| Crystal | Symmetry | System | Theory | Result | expt. |
|---|---|---|---|---|---|
| ordered CsCl₀.₅Br₀.₅ | P4/mmm | - | PBE | unit cell dimension a 4.294 Å; unit cell dimension c 8.602 Å; theoretical density 3.991 g/cm³; mean nearest-neighbour distance 3.701 Å | - |
| MgTiO₃ (magnesium titanate) | P4mm | - | LDA | unit cell dimension a 3.657 Å; unit cell dimension c 4.368 Å; theoretical density 3.415 g/cm³; mean nearest-neighbour distance 1.861 Å; minimum first-shell distance around Ti 1.717 Å; distance from titanium to the furthest atom in its first coordination sphere 1.717 Å | MgTiO3 (rhombohedral, R-3): density = 3.84 g/cm³ |
| Hf2Ti3NbN6 | C2/m | -2% biaxial strain in the (001) plane | r2SCAN | unit cell dimension a 15.74 Å; b lattice parameter 3.038 Å; unit cell dimension c 5.412 Å; theoretical density 9.215 g/cm³; mean nearest-neighbour distance 2.140 Å; minimum first-shell distance around Hf 2.140 Å | - |
| Ga3P2As | I-4m2 | - | PBEsol | unit cell dimension a 3.900 Å; unit cell dimension c 16.51 Å; theoretical density 4.577 g/cm³; mean nearest-neighbour distance 2.377 Å | - |
| In₄Al₂P₃As₃ | Pmm2 | -1% biaxial strain in the (001) plane | PBEsol | unit cell dimension a 4.082 Å; b lattice parameter 4.100 Å; unit cell dimension c 17.70 Å; theoretical density 4.658 g/cm³; mean nearest-neighbour distance 2.489 Å; minimum first-shell distance around P 2.403 Å | - |
| B1 silver fluoride | - | - | PBE | unit cell dimension a 5.014 Å; theoretical density 6.683 g/cm³; mean nearest-neighbour distance 2.507 Å | a = 4.92 Å (rocksalt, 298 K), density = 7.076 g/cm³ (293 K) |
| ordered In₀.₂₅Al₀.₇₅P | P3m1 | +2% biaxial strain in the (11-20) plane | PBE | unit cell dimension a 4.011 Å; unit cell dimension c 13.30 Å; theoretical density 2.911 g/cm³; mean nearest-neighbour distance 2.433 Å; minimum first-shell distance around P 2.412 Å; distance from phosphorus to the furthest atom in its first coordination sphere 2.612 Å | - |
| NaLaSn₂O₆ | P4/mmm | at 12 GPa | PBE | unit cell dimension a 3.969 Å; unit cell dimension c 8.078 Å; theoretical density 6.463 g/cm³; mean nearest-neighbour distance 2.147 Å; avg. NN distance at the Sn site (6 neighbors) 2.010 Å | - |
| Ba₂LaRuO₆ | R-3 | at 5 GPa | PBE | unit cell dimension a 6.059 Å; unit cell dimension c 14.58 Å; theoretical density 6.564 g/cm³; mean nearest-neighbour distance 2.158 Å; minimum first-shell distance around O 1.961 Å; distance from oxygen to the furthest atom in its first coordination sphere 1.961 Å | - |
| PdPt₃Si₄ | Amm2 | +1% uniaxial strain along [010] | PBEsol | unit cell dimension a 3.386 Å; b lattice parameter 6.827 Å; unit cell dimension c 9.887 Å; theoretical density 11.68 g/cm³; mean nearest-neighbour distance 2.429 Å; minimum first-shell distance around Pd 2.436 Å | - |
| ordered Mo₀.₅W₀.₅O₃ | P4/mmm | - | PBE | unit cell dimension a 5.412 Å; unit cell dimension c 3.827 Å; theoretical density 5.568 g/cm³; mean nearest-neighbour distance 1.910 Å; minimum first-shell distance around O 1.909 Å; distance from oxygen to the furthest atom in its first coordination sphere 1.918 Å | - |
| Pr₃InN | Pm-3m | - | PBEsol | unit cell dimension a 4.851 Å; theoretical density 8.023 g/cm³; mean nearest-neighbour distance 2.626 Å; minimum first-shell distance around Pr 2.426 Å; distance from praseodymium to the furthest atom in its first coordination sphere 2.426 Å | a = 5.01 Å (diffraction) |